Simulation summary

GeSi2O6 (space group C222), +3% uniaxial strain along [001]
functional: PET-MAD-S 1.6 (machine-learned potential)
volume: 15 Å³/atom

TiV2NbSi4 (space group Pmm2)
functional: r²SCAN
volume: 14 Å³/atom

klockmannite copper monoselenide
functional: r2SCAN+D3(BJ)
volume: 20 Å³/atom
measured: volume = 19.31 Å³/atom (diffraction)

cubic GePb (space group F-43m)
functional: GGA-PBEsol
volume: 32 Å³/atom

monoclinic BiGe2Sb3Te8 (space group Cm), under uniaxial strain of -3% in the [010] direction
functional: r²SCAN
volume: 31 Å³/atom

Hf5FeBi3 (space group P63/mcm)
functional: GGA-PBE
volume: 22 Å³/atom

monoclinic In2N5Sc2Y (space group C2/m)
functional: SevenNet-l3i5 (machine-learned potential)
volume: 13 Å³/atom

orthorhombic N2VW (space group Pmm2), under uniaxial strain of -0.8% in the [001] direction
functional: PET-OMat-S (machine-learned potential)
volume: 9 Å³/atom

InGaBi2 (space group P4/mmm), +1.5% biaxial strain in the (001) plane
functional: PET-OMat-S (machine-learned potential)
remark: doubtful: it relaxed to a cell whose proportions differ from the given one's by over 8%
volume: 29 Å³/atom

Ba2SrTi3O9 (space group Amm2), +0.8% biaxial strain in the (001) plane
functional: GGA-PBEsol
volume: 13 Å³/atom

Ga4TeSe3 (space group P3m1)
functional: vdW-DF-cx
volume: 27 Å³/atom

tetragonal Pb2Pd (space group I4/mcm), biaxial ε_∥ = +4.5%, (001) plane
functional: r²SCAN
volume: 25 Å³/atom
measured: unstrained Pb2Pd (I4/mcm): volume = 22.95 Å³/atom (diffraction)

Mo2CoS4 (space group C2/m)
functional: GGA-PBEsol
volume: 15 Å³/atom
measured: volume = 15.82 Å³/atom (diffraction)

6H-silicon carbide (space group P63mc)
functional: GGA-PBE
volume: 11 Å³/atom
measured: volume = 10.36 Å³/atom (6-layer polytype, diffraction)

orthorhombic Mn6NiPt5 (space group Pmmm)
functional: PET-OMat-S (machine-learned potential)
volume: 15 Å³/atom

orthorhombic Mo3S2Te6V (space group Pmm2)
functional: rev-vdW-DF2
volume: 24 Å³/atom